DFT results

SrAlSnH (P3m1, No. 156), (11-20) face, 8.9 Å film by DFT-PBEsol => electron affinity 3.63 eV
MnCoPd2 (Pmmm, No. 47), (110) face, 6.7 Å film by DFT-PBE => DOS within ~0.2 eV of E_F 0.987 states/eV per atom, spin polarization near the Fermi level -73.04 %, maximum local spin moment 3.975 Bohr magnetons
NbRh, (110) film, about 8 Å thick, with Co for the outermost Rh by DFT (LDA) => DOS within ~0.2 eV of E_F 1.557 states/eV per atom, maximum local spin moment 0.000 Bohr magnetons
strontium boride (Pm-3m, No. 221), (311) face, 3.8 Å film by DFT-HSE06 => calculated E_g 0.36 eV; vs lab value: bulk SrB6 (cubic hexaboride (CaB6 type), Pm-3m): band gap 1.0 eV (20 K, ARPES)
CoCuAl2 (P4/mmm, No. 123), (110) face, 10.1 Å film by DFT (LDA) (remark: doubtful: it includes the strain energy of another functional's geometry) => E_surf 1.88 J m⁻²
tellurium (Cmmm, No. 65), (100) face, 6.8 Å film by DFT-r2SCAN (remark: doubtful) => work function φ 4.78 eV; vs lab value: Te (P3121): work function 4.7 eV (polycrystal, preferred literature value)
chalcopyrite InGaP2 (I-42d), (110) surface, 6.0 Å film by SevenNet-l3i5 (machine-learned potential) => E_surf 0.66 J m⁻²
ordered Sn0.125Ge0.75Si0.125 (P3m1, No. 156), gallium substitutional on tin (GaSn), 1 in 4 by r2SCAN+rVV10 (remark: doubtful) => DOS within ~0.4 eV of E_F 0.073 states/eV per atom
TiNbCN (P4/mmm, No. 123), lead substitutional on niobium (PbNb), 1 in 8 by DFT-PBE (remark: doubtful: it includes the strain energy of another functional's geometry) => substitutional energy 8.23 eV
BaPbZr2O6 (Amm2, No. 38), neutral oxygen vacancy (VO) (3-fold site), 30-atom cell, from the pure elements by PBE+rVV10L (remark: doubtful: it includes the strain energy of another functional's geometry) => E_f 5.09 eV
Cs2MnS2 (Ibam, No. 72) by DFT-HSE06 => calculated largest energy gap near the Fermi level 2.992 eV, calculated highest occupied to lowest unoccupied eigenvalue gap 2.992 eV, maximum local spin moment 4.413 Bohr magnetons
LiNiOS (P3m1), (11-20) surface, 6.0 Å film by BLYP => E_surf 0.09 J m⁻²